BiAlO3 [P63/mmc] was studied in revPBE, where its calculated minimum direct band gap equals 1.619 eV.
Within GGA-PBEsol, triclinic ordered Sn₀.₀₆₂₅Ge₀.₃₁₂₅Si₀.₆₂₅ [P1] (-2.4% [010] uniaxial strain) is found to have a cell parameter a of 6.873 Å, a unit-cell edge length b of 7.698 Å, a unit cell dimension c of 7.878 Å, a crystallographic density D_x of 3.699 g cm⁻³, a mean nearest-neighbor separation of 2.366 Å and a minimum distance from Sn to its nearest neighbors of 2.507 Å.
tetragonal FeSe [P4/nmm] was studied in PET-OMat-S (machine-learned potential) (remark: doubtful: it includes the strain energy of another functional's geometry), where its formation energy equals -0.27 eV atom⁻¹. Measurements on FeSe (P4/nmm) find a formation enthalpy of -75.3 kJ/mol (298 K).
Within GGA-PBE, orthorhombic Fe₂NiB₃ [Cmcm] ((001) plane strained biaxially by -3%) is found to have a cell parameter a of 2.780 Å, a unit-cell edge length b of 7.091 Å, a unit cell dimension c of 9.385 Å, a crystallographic density D_x of 7.283 g cm⁻³, a mean nearest-neighbor separation of 1.942 Å and a minimum distance from B to its nearest neighbors of 1.821 Å.
Within GGA-PBEsol, bcc Cs ((111) plane strained biaxially by +3%) is found to have an atomic volume of 112.0 Å^3/atom. Experimentally, unstrained Cs (Im-3m) has a volume of 110.45 Å³/atom (5 K, diffraction).
HfSSe [C2/m] was studied in r2SCAN+rVV10, where its atomic volume equals 23.9 Å^3/atom.
Within AM05, rhombohedral Y₂Al₃N₅ [R3̄m] is found to have a formation energy of -1.41 eV atom⁻¹.
trigonal ordered PbGe₂.₅Si₂.₅ [P3m1] ((0001) plane strained biaxially by +1.6%) was studied in GGA-PBE, where its N(E) within ~0.4 eV of E_F equals 0.099 states/eV per atom.
Within GGA-PBEsol, tetragonal Li₂BaSrCl₆ [P4/mmm] (remark: doubtful) is found to have an orientationally averaged effective hole mass (harmonic average) of 0.937 m₀.
Within PW91, L10-ordered MnGa is found to have a formation energy of -0.11 eV atom⁻¹.
Within r²SCAN, trigonal GeSi₂C₃ [P3m1] is found to have a N(E) within ~0.2 eV of E_F of 0.211 states/eV per atom.
tetragonal ZrWC₂ [P4/mmm] was studied in r²SCAN, where its formation energy equals -0.41 eV atom⁻¹.